Calculated properties

Crystal; Space group; Case; Theory; Remark; Result; measured
Tl₄SbPBi₂; I-4, tetragonal; -; r²SCAN+SOC; -; electronic DOS in a window of about ±0.2 eV centered on the Fermi energy 0.141 states/eV per atom; -
Au3Cu; Pm-3m; -; MACE-MPA-0 (machine-learned potential); without LO-TO splitting; highest Γ-point phonon frequency 147 cm^-1; -
TaNi₂In; Fm-3m, cubic; -; r2SCAN; -; lowest optical-branch frequency at the BZ center (negative for an imaginary mode) 138.6 cm^-1; -
Mn₃Rh; Pm-3m, cubic; under biaxial strain of +2.25% in the (001) plane; PBEsol; doubtful; "electronic DOS in a window of about ±0.2 eV centered on the Fermi energy 0.869 states/eV per atom; mean Fermi velocity ⟨v_F⟩ 3.692 10⁵ m/s; degree of spin polarisation around E_F -18.37 %; maximum spin magnetic moment on a single atom 2.499 μB; energy difference ΔE with respect to the unstrained lattice -103.7 meV atom⁻¹; ⟨σ_∥⟩ (tension positive) 0.863 GPa"; unstrained Mn3Rh (cubic, Pm-3m): ordered moment 3.5 μB (for Mn, 4.2 K)
ZrSiC₂; P6₃mc, hexagonal; -; MS-PBEl; -; reciprocal of the direction-averaged inverse hole effective mass 0.277 m0; -
NiAg₂Cu₃; P2/m, monoclinic; -; SevenNet-l3i5 (machine-learned potential); -; "Hill-averaged shear modulus G_H 35.65 GPa; Young's modulus (Voigt–Reuss–Hill average) 97.75 GPa; Poisson's ratio (Voigt–Reuss–Hill average) 0.371; longitudinal sound speed in the polycrystalline material 4.323 km/s; shear sound speed (polycrystalline) 1.958 km/s; Debye temperature derived from elastic moduli 273.8 K"; -
CsRb₃Ni₂O₄; Amm2, orthorhombic; -; SevenNet-l3i5 (machine-learned potential); without LO-TO splitting; highest Γ-point phonon frequency 815 cm^-1; -
In₄P₃As; R-3m, rhombohedral; -; SCAN+rVV10; -; V/N 21.0 Å3/atom; -
Mg₂BeHgZn₂Te₆; C2, monoclinic; -; r2SCAN; -; static relative permittivity 10.6; -
Cs2PbCl2Br2; I4/mmm; -; r2SCAN; -; "lowest optical-branch frequency at the BZ center (negative for an imaginary mode) 28.89 cm^-1; one-third of the trace of the high-frequency dielectric tensor 3.106; direction-averaged n(0) 1.762"; -
orthorhombic BeSiN2; Pna21; +1.6% biaxial strain in the (001) plane; r2SCAN; -; "longest center-to-vertex distance in the Be coordination polyhedron 1.809 angstrom; out-of-plane strain normal to (001) -0.466 %"; -
RhPt₂Ge₂; P-3m1, trigonal; -; HSE06; -; theoretical band gap 0.00 eV; -
BiTeS; C2/m; +2.4% uniaxial strain along [010]; PBEsol; -; "a-axis length 14.90 angstrom; lattice constant b 4.346 angstrom; cell parameter along the c axis 5.662 angstrom; volumetric mass density 6.714 g/cc; average distance from each atom to its closest neighbor 2.728 angstrom; min. S–1NN distance 2.689 angstrom"; -
GaAl5PAs5; P3m1; +1.2% biaxial strain in the (0001) plane; r2SCAN; -; "a-axis length 4.028 angstrom; cell parameter along the c axis 19.55 angstrom; volumetric mass density 3.688 g/cc; average distance from each atom to its closest neighbor 2.450 angstrom; min. P–1NN distance 2.385 angstrom; longest center-to-vertex distance in the P coordination polyhedron 2.436 angstrom"; -
Ge₄S₂SeTe; Cm, monoclinic; pressure: 1 GPa; MACE-MPA-0 (machine-learned potential); without LO-TO splitting; highest Γ-point phonon frequency 242 cm^-1; -
LaCuGa₂; R-3m, rhombohedral; -; RPA@r²SCAN; -; formation energy -0.50 eV per atom; -
Fe₃NiB₂; Fmm2, orthorhombic; -; optB86b-vdW; doubtful: it includes the strain energy of another functional's geometry; formation energy -0.29 eV per atom; -
Ba4GeS5; I4; -; PET-MAD-S 1.6 (machine-learned potential); without LO-TO splitting; highest Γ-point phonon frequency 269 cm^-1; -
Hf₂TiS₂Se₄; P3m1, trigonal; under biaxial strain of -1.5% in the (0001) plane; MGGAC; -; theoretical lowest direct bandgap 0.499 eV; -
Ga₂S₂Te; Cc, monoclinic; under uniaxial strain of -3% in the [100] direction; r2SCAN; -; lowest optical-branch frequency at the BZ center (negative for an imaginary mode) 55.21 cm^-1; -
Cu3Sn; P63/mmc; +2% biaxial strain in the (0001) plane; PBEsol; -; V/N 14.2 Å3/atom; unstrained Cu3Sn (Cmcm): volume 14.29 Å³/atom (293 K, diffraction)
Pb₂BiInS₅; Cmc2₁, orthorhombic; -; PET-MAD-S 1.6 (machine-learned potential); "doubtful: it relaxed to a cell whose proportions differ from the given one's by over 8%; without LO-TO splitting"; highest Γ-point phonon frequency 343 cm^-1; -
TaRu₂Al; I-4m2, tetragonal; -; HSE06; -; lowest optical-branch frequency at the BZ center (negative for an imaginary mode) 136.3 cm^-1; -
Sr₂CrNbO₆; C2/m, monoclinic; -; HSE12; not the ground state; magnetic moment per atom 0.30 μ_B/atom; -